crystal & symmetry & case & theory & remark & result & experiment \\
\hline
Ga2B2P3Sb & #156 & - & DFT-r2SCAN & - & density of states within about 0.4 eV of the Fermi level 0.191 states/eV per atom & - \\
intermetallic Mg4La6GaSn & #65 & 1 + 1 superlattice & DFT-r2SCAN & - & density of states within about 0.4 eV of the Fermi level 0.815 states/eV per atom & - \\
VCoSiGe & #11 & 2 + 2 superlattice & DFT (LDA) & - & density of states within about 0.4 eV of the Fermi level 0.809 states/eV per atom & - \\
ordered RuSi0.5Ge0.5 & #166 & 4 + 4 superlattice & DFT-PBEsol & - & density of states within about 0.4 eV of the Fermi level 0.209 states/eV per atom & - \\
intermetallic TaZrInGa & #99 & - & DFT-PBEsol & - & density of states within about 0.4 eV of the Fermi level 0.497 states/eV per atom; shear modulus (Hill average) 53.53 GPa; Young's modulus (Hill average) 141.4 GPa; elastic constant C11 233.2 GPa; elastic constant C12 70.24 GPa; elastic constant C13 93.65 GPa & - \\
intermetallic Zr2Co2Pd & #71 & - & DFT-r2SCAN & - & density of states within about 0.4 eV of the Fermi level 0.863 states/eV per atom & - \\
TiVN2 (titanium vanadium nitride) & #166 & 2 + 2 superlattice & DFT-PBEsol & - & density of states within about 0.4 eV of the Fermi level 0.604 states/eV per atom & - \\
intermetallic Ta3FeNi & #65 & 1 + 1 superlattice & MS-PBEl & - & density of states within about 0.4 eV of the Fermi level 0.853 states/eV per atom; spin polarisation near the Fermi level -11.96 %; largest spin moment on one atom 1.905 μB & - \\
intermetallic Y2Ir3Ga & #166 & - & DFT-PBEsol & - & density of states within about 0.4 eV of the Fermi level 0.641 states/eV per atom; shear modulus (Hill average) 69.57 GPa; Young's modulus (Hill average) 184.8 GPa; elastic constant C11 308.2 GPa; elastic constant C12 110.5 GPa; elastic constant C13 122.1 GPa & - \\
YGe3 & Cmcm & - & DFT-r2SCAN & - & density of states within about 0.4 eV of the Fermi level 0.300 states/eV per atom & - \\
HfNi2Si2 & I4/mmm & - & DFT-r2SCAN & - & density of states within about 0.4 eV of the Fermi level 0.519 states/eV per atom & - \\
GdZn2SiGe & #123 & 1 + 1 superlattice & DFT-r2SCAN & - & density of states within about 0.4 eV of the Fermi level 0.315 states/eV per atom; spin polarisation near the Fermi level -9.12 %; largest spin moment on one atom 6.842 μB & - \\
intermetallic NiHgGa & #131 & - & DFT-PBEsol & doubtful: the average over energy may be far from the value at the Fermi level itself, and can even change the other way & density of states within about 0.4 eV of the Fermi level 0.443 states/eV per atom & - \\
TiPdNiAl & F-43m & - & DFT-HSE06 & - & density of states within about 0.4 eV of the Fermi level 0.555 states/eV per atom & - \\
MnFeNi4GaSi & #123 & 1 + 1 superlattice & DFT (LDA) & - & density of states within about 0.4 eV of the Fermi level 0.747 states/eV per atom; spin polarisation near the Fermi level -40.08 %; largest spin moment on one atom 3.424 μB & - \\
MnRu2Sb (manganese ruthenium antimonide) & #123 & - & AM05 & - & density of states within about 0.4 eV of the Fermi level 0.598 states/eV per atom; spin polarisation near the Fermi level 63.19 %; largest spin moment on one atom 3.521 μB & MnRu2Sb (Fm-3m): ordered moment 4.4 μB (for Mn, neutron diffraction) \\
rock-salt tantalum carbide & - & - & DFT-PBEsol & - & density of states within about 0.4 eV of the Fermi level 0.311 states/eV per atom; shear modulus (Hill average) 232.1 GPa; Young's modulus (Hill average) 569.0 GPa; elastic constant C11 778.1 GPa; elastic constant C12 130.1 GPa; elastic constant C44 185.1 GPa & shear modulus 221 GPa, Young's modulus 537 GPa (room-temperature experiment of Brown et al. 1966), C11 595 GPa (B1, single crystal, ultrasonics), C12 150 GPa (B1, single crystal, neutron data), C44 153 GPa (B1, single crystal, ultrasonics) \\
rock-salt InAs & Fm-3m & - & TPSS & - & density of states within about 0.4 eV of the Fermi level 0.534 states/eV per atom & - \\
post-perovskite calcium iridate & - & - & PBEsol+SOC & - & density of states within about 0.4 eV of the Fermi level 0.491 states/eV per atom; largest spin moment on one atom 0.030 μB & - \\
intermetallic TiIr5 & #65 & - & DFT (LDA) & - & density of states within about 0.4 eV of the Fermi level 0.831 states/eV per atom & - \\
intermetallic WPt & #51 & - & DFT (LDA) & - & density of states within about 0.4 eV of the Fermi level 0.627 states/eV per atom & - \\
intermetallic NbTaAl & #194 & - & r2SCAN+rVV10 & - & density of states within about 0.4 eV of the Fermi level 0.661 states/eV per atom & - \\
BaPt2BiSb (barium platinum bismuth antimonide) & #11 & - & DFT-r2SCAN & - & density of states within about 0.4 eV of the Fermi level 0.502 states/eV per atom & - \\
intermetallic Nb5V5Cr2 & #47 & 1 + 1 superlattice & DFT-r2SCAN & - & density of states within about 0.4 eV of the Fermi level 1.254 states/eV per atom & - \\
PdAu2Se (palladium gold selenide) & #63 & - & TPSS & - & density of states within about 0.4 eV of the Fermi level 0.367 states/eV per atom & - \\
intermetallic CoNi & #129 & - & WC & - & density of states within about 0.4 eV of the Fermi level 1.204 states/eV per atom; spin polarisation near the Fermi level -62.53 %; largest spin moment on one atom 1.683 μB & CoNi (Fm-3m): ordered moment 1.8 μB (for Co, neutron diffraction) \\
MoWN2 & P-6m2 & 4 + 4 superlattice & DFT-PBEsol & - & density of states within about 0.4 eV of the Fermi level 0.538 states/eV per atom & - \\
W4RuRhAg2 & P4/mmm & 1 + 1 superlattice & HSEsol & - & density of states within about 0.4 eV of the Fermi level 0.526 states/eV per atom & - \\
TaSbRh6 & P4/mmm & 1 + 1 superlattice & DFT-PBEsol & - & density of states within about 0.4 eV of the Fermi level 0.673 states/eV per atom; shear modulus (Hill average) 134.4 GPa; Young's modulus (Hill average) 343.4 GPa; Poisson's ratio (Hill average) 0.278; longitudinal speed of sound in a polycrystal 5.772 km/s; transverse speed of sound in a polycrystal 3.201 km/s & - \\
A15 trivanadium silicide & - & - & DFT-HSE06 & - & density of states within about 0.4 eV of the Fermi level 0.978 states/eV per atom & - \\
Fe2PtNi3 & P4/mmm & - & DFT-r2SCAN & - & density of states within about 0.4 eV of the Fermi level 0.882 states/eV per atom; spin polarisation near the Fermi level -57.44 %; largest spin moment on one atom 2.949 μB & - \\
orthorhombic Ti3Sn & - & - & DFT-HSE06 & - & density of states within about 0.4 eV of the Fermi level 0.670 states/eV per atom & - \\